Calculated properties

SrSe in R3m, on the lattice of SrS by HSE06 → calculated direct band gap 3.652 eV; vs observed: unstrained SrSe (NaCl structure, Fm-3m): smallest direct gap = 4.47 eV (2 K, at X)
hafnium zirconate in P-421m, on the lattice of HfTiO4 by HSE06 → calculated direct band gap 5.709 eV
half-Heusler YPdSb, -2.4% biaxial strain in the (001) plane by r2SCAN → calculated direct band gap 1.101 eV
wurtzite boron monophosphide, +0.8% uniaxial strain along [11-20] by HSE06 → calculated direct band gap 3.549 eV; vs observed: BP (F-43m): smallest direct gap = 4.25 eV (film, photo- and electroreflectance)
HgCd3S3Te in R3m, on the lattice of HgZn3S3Te by HSE06 → calculated direct band gap 0.267 eV
calcium metagermanate perovskite in Pnma, +1% uniaxial strain along [001] by HSE06 → calculated direct band gap 3.899 eV
CsRbLiGaH6 in P3m1 by DD-r2SCANH → calculated direct band gap 3.792 eV
In2GaAl2P5 in I-4m2, +0.75% shear strain between [110] and [001] by RS-DDH → calculated direct band gap 2.192 eV
wurtzite cadmium(II) selenide in P63mc, -1.5% biaxial strain in the (0001) plane by r2SCAN0 → calculated direct band gap 2.590 eV; vs observed: unstrained CdSe (hexagonal, P63mc): band gap = 1.8 eV
CdZnSi2As4 in I-4 by PBE0 → calculated direct band gap 2.313 eV, arithmetic mean of the Voigt and Reuss shear moduli 41.51 GPa, E_VRH 104.6 GPa, elastic constant C11 113.3 GPa, elastic constant C12 50.58 GPa, elastic constant C13 55.25 GPa
RbInSnBr6 in P312 by vdW-DF2 → calculated direct band gap 2.175 eV
calcium zinc oxysulfide in P63mc by HSE06 → calculated direct band gap 4.056 eV; vs observed: band gap = 3.7 eV (experimental value quoted from Sambrook et al. 2007)